formula	space group	system	functional	remark	result	observed
trigonal ordered ZnS0.5Se0.25Te0.25	P3m1	-	GGA-PBEsol	doubtful: the gap is so narrow that the bands may be inverted	hole conductivity effective mass (directional harmonic mean) 0.256 m_0	-
orthorhombic V2GeO	Cmmm	-	GGA-PBE	-	average volume per atom 12.8 Å³ per atom	-
tetragonal FePt4Ni3 intermetallic	P4mm	-	DFT-LDA	-	total magnetic moment per atom 0.72 μB/atom	-
orthorhombic Pb2ZrSnO6 (lead zirconium tin oxide)	Pmm2	-	GGA-PBE	-	average volume per atom 14.6 Å³ per atom	-
CsCl-type cesium bromide	Pm-3m	-	PBE+D3(BJ)	-	average volume per atom 40.0 Å³ per atom	-
cattierite (cobalt disulfide)	-	-	PW91	-	DOS near E_F (about ±0.4 eV) 0.527 states/eV per atom; spin polarization near the Fermi level 33.73 %; maximum site-projected spin moment 0.771 Bohr magnetons	ordered moment 0.882 μB (pyrite type, single crystal, for Co, 20 K, unpolarised neutron diffraction)
Zn6SnPbO2	Fm-3m	-	SevenNet-0 (machine-learned potential)	-	average volume per atom 16.7 Å³ per atom	-
rock-salt lithium chloride	Fm-3m	under biaxial strain of -2% in the (001) plane	GGA-PBEsol	-	hole conductivity effective mass (directional harmonic mean) 1.050 m_0; E_strained − E_unstrained 3.113 meV atom⁻¹; average in-plane stress (tensile positive) -1.615 GPa	-
rhombohedral thallium bismuth selenide	R-3m	P = 6 GPa	GGA-PBE	doubtful: the gap is so narrow that the bands may be crossed or inverted	theoretical direct band gap 0.115 eV	-
MgZn3O4	Amm2	-0.8% uniaxial strain along [010]	r²SCAN	-	theoretical energy band gap 1.67 eV	Mg0.25Zn0.75O (alloy, wurtzite, P63mc): band gap 3.8 eV (film, 300 K, optical absorption)
cubic barium fluoride	-	-	GGA-PBEsol	without LO-TO splitting	highest optical phonon frequency at Γ 248 cm⁻¹	highest zone-centre phonon 240.9 cm⁻¹ (fluorite, single crystal, 300 K, Raman spectroscopy)
cubic ordered Ba0.5Ca0.5HfO3	Fm-3m	-	GGA-PBEsol	-	G_H 105.9 GPa; E_Hill 264.7 GPa; stiffness matrix element C11 367.9 GPa; stiffness matrix element C12 81.08 GPa; stiffness matrix element C44 86.26 GPa	-